Q: What does r²SCAN give for CuInGeS$_{4}$ in I$\bar{4}$ (remark: without LO-TO splitting)?
A: The highest zone-center phonon frequency is 382 cm⁻¹.

Q: What does r²SCAN give for SmScO3 in Pnma (remark: without LO-TO splitting)?
A: The highest zone-center phonon frequency is 667 cm⁻¹.
Measurements on it find a highest zone-centre phonon of 665 cm⁻¹ (295 K, polarized Raman).

Q: What does r²SCAN give for lanthanum hafnium oxide in Cmc2$_{1}$ (remark: without LO-TO splitting)?
A: The highest zone-center phonon frequency is 775 cm⁻¹.
Experimentally, La2Hf2O7 (pyrochlore, Fd-3m) has a highest zone-centre phonon of 755 cm⁻¹ (powder, highest Raman-active mode, F2g, Raman spectroscopy).

Q: What does r²SCAN give for calcium hexafluorotitanate in R$\bar{3}$ (remark: without LO-TO splitting)?
A: The highest zone-center phonon frequency is 645 cm⁻¹.

Q: What does r²SCAN give for CuZnF$_{6}$ in R$\bar{3}$ (remark: without LO-TO splitting)?
A: The highest zone-center phonon frequency is 562 cm⁻¹.

Q: What does r2SCAN+U give for Co$_{3}$FeS$_{4}$ in P$\bar{4}$3m (remark: without LO-TO splitting)?
A: The highest zone-center phonon frequency is 364 cm⁻¹.

Task: estimate the r²SCAN result for PdZrF$_{6}$ in P$\bar{3}$1c (remark: without LO-TO splitting).
Answer: highest zone-center phonon frequency 624 cm⁻¹

Q: What does r²SCAN give for Sr$_{3}$Te$_{2}$O$_{9}$ in P6$_{3}$/mmc (remark: has imaginary modes; without LO-TO splitting)?
A: The highest zone-center phonon frequency is 800 cm⁻¹.

Task: estimate the r²SCAN result for Sr2HoSbO6 in P21/c (remark: without LO-TO splitting).
Answer: highest zone-center phonon frequency 751 cm⁻¹

Q: What does r²SCAN give for YRh$_{2}$PtB in P4/mmm (remark: without LO-TO splitting)?
A: The highest zone-center phonon frequency is 570 cm⁻¹.

Task: estimate the r²SCAN result for monoclinic Y$_{4}$Al$_{2}$O$_{9}$ (remark: without LO-TO splitting).
Answer: highest zone-center phonon frequency 910 cm⁻¹

Q: What does r2SCAN+rVV10 give for RhSF in P3m1 (remark: without LO-TO splitting)?
A: The highest zone-center phonon frequency is 472 cm⁻¹.

Task: estimate the r2SCAN+rVV10 result for K2NbBr4Cl2 in C2/m (remark: has imaginary modes; without LO-TO splitting).
Answer: highest zone-center phonon frequency 339 cm⁻¹

Q: What does r²SCAN give for La$_{2}$SnO$_{2}$ in I4/mmm (remark: has imaginary modes; without LO-TO splitting)?
A: The highest zone-center phonon frequency is 450 cm⁻¹.

Q: What does r²SCAN give for δ′-niobium mononitride in P6$_{3}$/mmc (remark: without LO-TO splitting)?
A: The highest zone-center phonon frequency is 664 cm⁻¹.

Q: What does r²SCAN give for BaLa$_{4}$Si$_{3}$O$_{13}$ in P6$_{3}$ (remark: without LO-TO splitting)?
A: The highest zone-center phonon frequency is 987 cm⁻¹.

Q: What does r2SCAN+U give for BaMnP$_{2}$O$_{7}$ in P2$_{1}$/c (remark: without LO-TO splitting)?
A: The highest zone-center phonon frequency is 1164 cm⁻¹.

Q: What does r²SCAN give for gadolinium pyrogermanate in P4$_{1}$2$_{1}$2 (remark: without LO-TO splitting)?
A: The highest zone-center phonon frequency is 875 cm⁻¹.

Task: estimate the r²SCAN result for iridium sesquisulfide in R$\bar{3}$c (remark: without LO-TO splitting).
Answer: highest zone-center phonon frequency 461 cm⁻¹

Task: estimate the r²SCAN result for cubic scandium dodecaboride (remark: has imaginary modes; without LO-TO splitting).
Answer: highest zone-center phonon frequency 1107 cm⁻¹

Task: estimate the r2SCAN+rVV10 result for ordered Mg$_{0.5}$Zn$_{0.5}$Te in I$\bar{4}$2d (remark: without LO-TO splitting).
Answer: highest zone-center phonon frequency 263 cm⁻¹

Task: estimate the r2SCAN+U result for Na$_{2}$CrH$_{2}$F$_{8}$ in C2/m (remark: without LO-TO splitting).
Answer: highest zone-center phonon frequency 3200 cm⁻¹

Q: What does r²SCAN give for Sr$_{2}$Si$_{2}$O$_{5}$(OH)$_{2}$·H$_{2}$O in Fdd2 (remark: without LO-TO splitting)?
A: The highest zone-center phonon frequency is 3196 cm⁻¹.

Task: estimate the r2SCAN+U result for NiAl2O4 in Imma (remark: has imaginary modes; without LO-TO splitting).
Answer: highest zone-center phonon frequency 781 cm⁻¹
In the lab, NiAl2O4 (alloy, Fd-3m) shows a highest zone-centre phonon of 748 cm⁻¹ (nanostructure, Raman).